{"formula": "NdHoSiO4Te", "sg": "Pbcm", "xc": "r²SCAN", "density [g/cm³]": 7.23, "energy above competing phases [meV/atom]": 31}
{"formula": "(0001) Ba4CuZn3Si19 surface", "sg": "R3c", "xc": "r²SCAN", "surface energy [J/m²]": 0.9}
{"formula": "PtZn3", "sg": "Pm-3m", "xc": "r2SCAN+rVV10", "formation energy [eV per atom]": -0.4}
{"formula": "AsS2", "sg": "P21", "xc": "r2SCAN+rVV10", "formation energy [eV per atom]": -0.1}
{"formula": "Mn8Sb16O33", "sg": "P1", "xc": "r2SCAN+U", "density [g/cm³]": 5.31, "energy above competing phases [meV/atom]": 26}
{"formula": "Ca2HfZrO6", "sg": "P2_1/c", "xc": "r²SCAN", "density [g/cm³]": 5.79, "energy above competing phases [meV/atom]": 0, "cohesive energy [eV/atom]": 6.95}
{"formula": "Sr3LaBiSe3", "sg": "I-43m", "xc": "r²SCAN", "density [g/cm³]": 5.39, "energy above competing phases [meV/atom]": 51, "cohesive energy [eV/atom]": 4.46}
{"formula": "half-Heusler zirconium nickel tin", "measured": "band gap 0.45 eV (half-Heusler, single crystal, optical reflectivity with Kramers-Kronig analysis)", "xc": "HSE06", "computed band gap [eV]": 0.6}
{"formula": "Pb8BiNb5Se19", "sg": "Amm2", "case": "no spin", "xc": "r2SCAN+rVV10", "density [g/cm³]": 7.60, "cohesive energy [eV/atom]": 4.20, "states at Fermi level [per eV per atom]": 0.412}
{"formula": "(110) ε-dititanium nitride surface", "case": "slab: large", "xc": "r²SCAN", "adsorption energy of H by r2SCAN [eV]": -1.30, "adsorption energy of CH3 by r2SCAN [eV]": -0.95, "adsorption energy of H less that of CH3 by r2SCAN [eV]": -0.35}
{"formula": "Ag10Ru(PO4)4F", "sg": "C2", "xc": "r²SCAN", "density [g/cm³]": 5.98, "energy above competing phases [meV/atom]": 73, "cohesive energy [eV/atom]": 4.24}
{"formula": "ZrNbMn2FeSi", "sg": "Cmc2_1", "xc": "r²SCAN", "volume [Å³ per atom]": 14}
{"formula": "Ti2AlB2", "sg": "Cmmm", "case": "(010) surface", "xc": "the study of adsorption in BEEF-vdW (on RPBE's structures)", "spread of the adsorption energy of OH over BEEF-vdW's ensemble [eV]": 0.22, "spread of the adsorption energy of Cl over BEEF-vdW's ensemble [eV]": 0.16, "spread of the adsorption energy of Cl less that of OH over BEEF-vdW's ensemble [eV]": 0.10}
{"formula": "(02-21) Ba4Zn4Ge19 surface", "sg": "R3c", "xc": "r²SCAN", "remark": "may be polar", "surface energy [J/m²]": 0.8}
{"formula": "PdBiSb", "sg": "P2_13", "xc": "r²SCAN", "formation energy [eV per atom]": -0.3}
{"formula": "TiTa(PO4)3", "sg": "R-3", "xc": "r²SCAN", "shear modulus [GPa]": 45, "Young's modulus [GPa]": 113}
{"formula": "Fe5Pt3", "sg": "Cmmm", "xc": "r²SCAN", "bulk modulus [GPa]": 201}
{"formula": "Cs2SnI6", "sg": "Fm-3m", "case": "(210) surface", "xc": "r2SCAN+rVV10", "surface energy [J/m²]": 0.2}
{"formula": "KNbN2", "sg": "C2/c", "xc": "r2SCAN+rVV10", "volume [Å³ per atom]": 20}
{"formula": "KSrRh3PtBi4", "sg": "Pm", "case": "(001) surface", "xc": "RPBE", "remark": "relaxed again to a volume 8% larger than its try's", "adsorption energy of H by RPBE [eV]": -0.13, "adsorption energy of S by RPBE [eV]": -1.03, "adsorption energy of H less that of S by RPBE [eV]": 0.90}
{"formula": "CuMg4O5", "sg": "Pnnm", "xc": "r²SCAN", "shear modulus [GPa]": 111, "Young's modulus [GPa]": 270}
{"formula": "titanium dioxide-B", "measured": "TiO2 (phase not stated): formation enthalpy -944 kJ/mol, or -3.261 eV/atom (298 K)", "xc": "r2SCAN+rVV10", "formation energy [eV per atom]": -3.4}
{"formula": "Sc18Hf4Zn41", "sg": "P3", "xc": "r²SCAN", "shear modulus [GPa]": 60, "Young's modulus [GPa]": 147}
{"formula": "cubic perovskite cesium cadmium bromide", "sg": "Pm-3m", "measured": "CsCdBr3 (P63/mmc): optical gap 4.1 eV (experimental value quoted from earlier work)", "xc": "DD-RSH-CAM with spin-orbit coupling", "computed band gap [eV]": 3.2}
{"formula": "Ca5Si4B30", "sg": "Pmma", "case": "element: Si", "xc": "r²SCAN", "surface energy of the lowest termination of the easiest face [J/m²]": 1.24, "work function of the lowest termination of the easiest face [eV]": 5.28, "share of Si in the easiest face as seen from above [%]": 96}
{"formula": "CaLa2NiO6", "sg": "P21/c", "xc": "r²SCAN", "volume [Å³ per atom]": 13}
{"formula": "LiF (lithium fluoride)", "measured": "density 2.6 g/cm³ (single crystal, 293 K), cohesive energy 854.33 kJ/mol, or 4.4273 eV per atom (standard enthalpy of atomisation at 298 K)", "xc": "r²SCAN", "density [g/cm³]": 2.71, "energy above competing phases [meV/atom]": -764, "cohesive energy [eV/atom]": 4.40}
{"formula": "VAgAl", "sg": "P4/nmm", "xc": "r²SCAN", "volume [Å³ per atom]": 15}
{"formula": "TlInSe2", "sg": "I-42d", "case": "(102) surface", "xc": "r2SCAN+rVV10", "surface energy [J/m²]": 0.4}
{"formula": "WMo2C3", "sg": "R32", "xc": "r²SCAN", "bulk modulus [GPa]": 377}
{"formula": "CuMnS2", "sg": "I-42d", "xc": "r²SCAN", "bulk modulus [GPa]": 74}
{"formula": "TaSbO5", "sg": "P2_1/c", "xc": "HSE06", "computed least direct gap [eV]": 2.68, "computed band gap with spin-orbit coupling [eV]": 2.69, "density [g/cm³]": 7.72, "energy above competing phases [meV/atom]": 15}